First-principles data

orthorhombic AlGa5P4Sb2 (Pmm2) by PBEsol → compression modulus 72 GPa
BaPdCdGa (R3m), -2% uniaxial strain along [0001] by r²SCAN → mean lateral strain ε_lat 0.513 %
rhombohedral AuK2Cs3Sb2 (R-3m) by PBEsol (remark: doubtful) → hole effective mass (harmonic mean over directions) 0.928 m_e
orthorhombic sodium oxide (Pnma) by r²SCAN → average lattice thermal conductivity at 300 K 1.999 W/(m K), lattice thermal conductivity (κ_xx + κ_yy + κ_zz)/3 at 300 K with one isotope per element 2.000 W/(m K)
monoclinic W2TiTa (P2/m) by SG4 → atomic volume 16 Å³ per atom
tetragonal NiPd2Ta (P4/mmm), (001) biaxial strain, ε = -3.6% by vdW-DF2 → wavenumber of the lowest-lying optical phonon at the Brillouin zone centre (negative if imaginary) 66.71 cm-1
cubic PbTiO3 (Pm-3m) by LDA (VWN) → calculated E_g (direct) 1.571 eV
monoclinic ZrAgPO5 (C2/c) by LDA (remark: doubtful) → hole effective mass (harmonic mean over directions) 3.937 m_e
cubic CaSr3O4 (Pm-3m) by r²SCAN → atomic volume 16 Å³ per atom
tetragonal Hg4MgSTe4 (I-4m2) by N12 (remark: without LO-TO splitting) → maximum zone-center phonon frequency (no LO-TO splitting) 268 cm-1
hexagonal YMg6Ca (P-6m2) by r²SCAN+SOC → density of states within about 0.2 eV of the Fermi energy 0.687 states/eV per atom
Li2MgCl4 (Cmmm) by r²SCAN+D3(BJ) → enthalpy of formation -2.2 eV per atom
orthorhombic Mo2Ta2CN (Imm2) by BEEF-vdW → calculated energy gap 0.0 eV
rhombohedral Ga4InP2As3 (R3m), under 2 GPa by LDA → calculated E_g (direct) 0.617 eV
4H hexagonal silver, (0001) biaxial strain, ε = -2% by HSE06 → calculated energy gap 0.0 eV [experiment: unstrained Ag (Fm-3m): band gap = 0 eV (a metal, no gap)]
SnNi3Ge2 (P6/mmm) by r²SCAN → density of states within about 0.2 eV of the Fermi energy 0.587 states/eV per atom